Compound, Space group, Functional, Volume [Å³ per atom], measured
ZnSc2C, "P4/nmm, No. 129", r2SCAN, 16, -
CaRb4O3, "Cc, No. 9", r2SCAN, 22, -
YZr2B6, P6/mmm, r2SCAN, 11, -
ScZnCsS3, "R3m, No. 160", r²SCAN+rVV10, 23, -
BiIr2RhTiHf2Sb2, "I-4m2, No. 119", r2SCAN, 21, -
Sr3Mg2CdZn3Sb6, P2/m, r2SCAN, 29, -
half-Heusler AuLiSb, -, r2SCAN, 21, -
ScO, Fm-3m, r2SCAN, 11, -
Ag4La4Tl2Te9, "C2/m, No. 12", r2SCAN, 33, -
ZnCdSb4, "P4_1, No. 76", r²SCAN+rVV10, 33, -
ThRa6O8, "Fm-3m, No. 225", r2SCAN, 24, -
Ba2N, "I4/mcm, No. 140", r²SCAN+rVV10, 34, "Ba2N (R-3m): volume = 35.03 Å³/atom (293 K, diffraction)"